Simulation summary

According to rev-vdW-DF2, tin telluride [#36] has a volume per atom of 32 Å³/atom. As measured, SnTe (Fm-3m) has a volume of 31.45 Å³/atom (diffraction). At the MN15 level, Bi2CaHfO6 [#146] (-1.2% equibiaxial strain in (0001)) shows a volume per atom of 14 Å³/atom. According to PBEsol, OSc4Se3 [#65] (fixed Sc4CSe3 cell) (remark: doubtful) has an EPC constant λ of 0.342 and a 300 K electron mean free path of 3.530 nm. According to PBEsol, Co4Pd [#71] has a longitudinal wave velocity of the polycrystalline aggregate of 6.021 km/s, an aggregate shear-wave velocity V_S of 3.200 km/s and a Debye temperature from elastic constants of 473.3 K. According to SCAN+rVV10, RhTi2 [#139] (+1% equibiaxial strain in (100)) has a volume per atom of 15 Å³/atom. According to PET-OMAD-S (machine-learned potential), NaRbAu2 [P4/mmm] has a lowest optical phonon frequency at Γ (imaginary shown as negative) of 49.22 cm-1. At the PBEsol level, HgRh2NiC [P4/mmm] shows a bulk modulus B of 235 GPa. According to TM, AuLiPt4Rh6 [#139] (remark: doubtful: it includes the strain energy of another functional's geometry) has a ΔE_f of 0.0 eV per atom. At the WC level, SrLaZnIn [F-43m] shows a DOS near E_F (about ±0.2 eV) of 0.688 states/eV per atom and a mean Fermi speed of 3.183 10⁵ m/s. At the r²SCAN level, zinc silicate phase III (+0.5% equibiaxial strain in (010)) shows a maximum first-shell bond length around oxygen of 1.634 Å and a strain along the (010) plane normal of -0.477 %. At the PET-MAD-S 1.6 (machine-learned potential) level, Cs2SrF4 [I4/mmm] shows a C44 of 9.83 GPa, a Poisson's ratio (Hill) of 0.309, a longitudinal wave velocity of the polycrystalline aggregate of 3.552 km/s, an aggregate shear-wave velocity V_S of 1.866 km/s and a Debye temperature from elastic constants of 215.3 K. At the r²SCAN level, CGe4Sn3 [#156] (uniaxial strain ε = -1% along [0001]) shows a DOS near E_F (about ±0.2 eV) of 0.115 states/eV per atom, a strain-induced change in total energy of 1.126 meV atom⁻¹ and a uniaxial stress (tension positive) of -1.490 GPa. At the AM05 level, CSc3Si [#221] shows a ΔE_f of -0.7 eV per atom. According to HSE06, AuPdSn [#107] (fixed AgAuSn cell) has a calculated electronic band gap of 0.0 eV. According to HISS, MoO6Sr2W [#2] has a volume per atom of 12 Å³/atom. At the LDA level, Ca2HgPb [#225] shows a volume per atom of 26 Å³/atom. At the vdW-DF3-opt2 level, zinc sulfide [#136] shows a volume per atom of 21 Å³/atom. Experimentally, ZnS (10-layer polytype, P63mc) has a volume of 19.76 Å³/atom (diffraction). At the r2SCAN+rVV10 level, FePd2Cu [P4/mmm] shows a volume per atom of 13 Å³/atom. At the PBEsol level, Ca8CoPt [Fm-3m] shows a volume per atom of 33 Å³/atom. According to MACE-MPA-0 (machine-learned potential), AuCuZn [P3m1] has a bulk modulus B of 121 GPa. At the PBEsol level, AlInO6SnSr [#146] shows a bulk modulus B of 102 GPa. According to OFR2, Ni4TeS3 [Pm] (on the lattice of Be4TeS3) has a DOS near E_F (about ±0.2 eV) of 0.782 states/eV per atom. According to r2SCAN+D4+SOC, Au4Cu [#139] has a DOS near E_F (about ±0.2 eV) of 0.296 states/eV per atom. At the LDA level, Al4AsNP2 [#25] (uniaxial strain ε = -1% along [001]) shows a volume per atom of 17 Å³/atom. According to r²SCAN, Ni2ZrGe2 [I4/mmm] has a lattice parameter a of 3.836 Å, a cell parameter along the c axis of 9.955 Å, a mass density of 8.023 g cm⁻³ and an average nearest-neighbor distance of 2.438 Å. According to MACE-MPA-0 (machine-learned potential), MnVZn [#107] has a bulk modulus B of 129 GPa. According to HSE06, Ba2F2PSbZn2 [#99] has a conduction-band effective mass of 0.20 m0. According to TASK, SSeTe2Zn4 [#121] has a calculated electronic band gap of 2.3 eV. At the r²SCAN level, BaBiBrO2 [#107] (fixed BaBiO2I cell) shows an ε(0) of 25. According to AM05, Br6Ca2Sr [#189] (remark: doubtful) has a harmonic average of the effective mass of holes over crystal directions of 0.855 m0. At the LDA level, Ba3Sr3P3ICl2 [Cm] shows a volume per atom of 32 Å³/atom. According to PET-OMat-S (machine-learned potential), Ta2Nb2W4B3C [Cm] has a Hill shear modulus of 95.27 GPa, a Hill-averaged Young's modulus of 252.1 GPa, a largest normal-mode wavenumber at the simulation cell's Brillouin-zone center of 713.9 cm-1, an energy of mixing ΔE_mix (reference states: TaNbW2C2 and TaNbW2B2, both in space group Pm) of 4.841 meV atom⁻¹, a Poisson's ratio (Hill) of 0.323 and a longitudinal wave velocity of the polycrystalline aggregate of 5.222 km/s.